Simulation summary

β-brass (CuZn) (space group Pm3̄m), +0.75% (111) biaxial strain by DFT (PBEsol) → mean atomic volume 12 Å^3/atom [expt.: unstrained CuZn (Pm-3m): volume = 12.77 Å³/atom (diffraction)]
trigonal CaFeTeO₆ (space group P312), up-up-down spin configuration by DFT (r2SCAN) → calculated bandgap energy 0.0 eV